BaGe2O4 in P3 was studied in r2SCAN, where its volume equals 17 Å3/atom.
BaMnCuAsTe in P4/nmm was studied in r2SCAN, where its volume equals 25 Å3/atom.
YCu4In in Cmmm was studied in r2SCAN, where its volume equals 16 Å3/atom.
ZnSc2GeO6 in P21/c was studied in r2SCAN+U, where its volume equals 11 Å3/atom.
MgZnBi in P-3m1 was studied in r2SCAN+rVV10, where its volume equals 27 Å3/atom.
Within r2SCAN+U, LiCuMn2O4 in C2/m is found to have a volume of 10 Å3/atom.
Within r2SCAN, NaCa2Se in R-3m is found to have a volume of 35 Å3/atom.
rutile manganese difluoride was studied in HSE06, where its volume equals 13 Å3/atom. When MnF2 (P42/mnm) is measured, the volume is 13.11 Å³/atom (diffraction).
LiSr2BiTe in P4/nmm was studied in vdW-DF3-opt2, where its volume equals 32 Å3/atom.
ScIrS3 in P21/m was studied in r2SCAN+rVV10, where its volume equals 19 Å3/atom.
Within r2SCAN, Zr3Nb2Sn2Si in Cmcm is found to have a volume of 20 Å3/atom.
Within r2SCAN, Al2NbO5 in P-1 is found to have a volume of 11 Å3/atom.